Simulation summary

| compound | space group | system | theory | remark | result | measured |
|---|---|---|---|---|---|---|
| K2Cu2SeS | #12 | - | DFT (LDA) | doubtful: it includes the strain energy of another functional's geometry | formation enthalpy -0.73 eV atom⁻¹ | - |
| HfNb3P2 | #107 | - | hybrid DFT (HSE06) | doubtful: it includes the strain energy of another functional's geometry | formation enthalpy -0.93 eV atom⁻¹ | - |
| TiPd2 | #69 | - | DFT (LDA) | - | electronic density of states near the Fermi level (within about 0.4 eV) 0.663 states/eV per atom | - |
| CsGeF3 | #161 | - | SevenNet-0 (machine-learned potential) | - | lowest zone-center optical phonon frequency (negative if imaginary) 43.27 cm-1 | - |
| Nb2WTaC4 | #8 | - | PET-OMat-S (machine-learned potential) | - | compression modulus 296 GPa | - |
| K2Ag2ThS4 | #12 | uniaxial ε_[100] = +1.6%, ε⊥ = 0 | DFT (PBEsol) | - | lowest zone-center optical phonon frequency (negative if imaginary) 60.74 cm-1 | - |
| Ga4P3As | #215 | - | PET-MAD-S 1.6 (machine-learned potential) | - | volume per atom 20.9 A^3/atom | - |
| Ba2ScAgO4 | #123 | - | vdW-DF3-opt1 | - | conduction-band effective mass 1.74 m₀ | - |
| K2SnGeBr6 | #146 | - | DFT (PBEsol) | - | hole eff. mass (directional harmonic avg.) 0.138 m₀ | - |
| PdSe2 | Pa-3 | - | PBEsol+SOC | - | theoretical VBM–CBM gap 0.00 eV | PdSe2 (layered pentagonal, Pbca): band gap = 0.5 eV (optical transmission and reflection) |
| Sr2Hf3O8 | C2/m | - | MACE-MPA-0 (machine-learned potential) | - | volume per atom 15.4 A^3/atom | - |
| Rb2AgIrCl6 | #87 | - | DFT (r2SCAN) | doubtful | hole eff. mass (directional harmonic avg.) 2.437 m₀ | - |
| MgHgZn2Se4 | #121 | - | PET-OMat-S+D3(BJ) (machine-learned potential) | - | compression modulus 55 GPa | - |
| Ti3Co2Ga3 | #189 | - | BLYP | - | volume per atom 15.2 A^3/atom | - |
| InAl3Sb4 | #38 | - | DFT (PBEsol) | - | volume per atom 30.4 A^3/atom | - |
| Nb2MoAl | #40 | - | DFT (r2SCAN) | - | formation enthalpy -0.24 eV atom⁻¹ | - |
| Ag2Cu2InSn | #107 | - | DFT (PBEsol) | - | lowest zone-center optical phonon frequency (negative if imaginary) 64.83 cm-1 | - |
| SrZnO2 | P3121 | - | HISS | - | hole eff. mass (directional harmonic avg.) 2.280 m₀; shear modulus (VRH average) 36.56 GPa; Young's modulus E in the Hill approximation 98.54 GPa; second-order elastic constant C11 164.1 GPa; second-order elastic constant C12 97.84 GPa; second-order elastic constant C13 76.40 GPa | - |
| Ba3Ca | Pmm2 | - | PET-OMAD-S (machine-learned potential) | - | volume per atom 53.2 A^3/atom | - |
| V2Pt3 | #139 | - | vdW-DF3-opt2 | - | electronic density of states near the Fermi level (within about 0.2 eV) 0.696 states/eV per atom | - |
| Nb2AsP | #7 | - | vdW-DF3-opt1 | - | formation enthalpy -0.86 eV atom⁻¹ | - |
| Ag2Au3Zn | #123 | at the lattice parameters of Ag2Pd3Zn | DFT (PBEsol) | without LO-TO splitting | highest Γ-point phonon frequency 220 cm-1 | - |
| Ba4N2HI | #166 | at the lattice parameters of Ba4N2HBr | DFT (r2SCAN) | - | lowest zone-center optical phonon frequency (negative if imaginary) 28.38 cm-1; average electronic part of the relative permittivity 5.902; isotropically averaged refractive index n(λ → ∞) 2.429 | - |
| CsAlS2 | #15 | ε_[010] = +0.8%, uniaxial | rev-vdW-DF2 | - | E(ε) − E(0) 0.122 meV atom⁻¹; σ (uniaxial, tension positive) 0.163 GPa | - |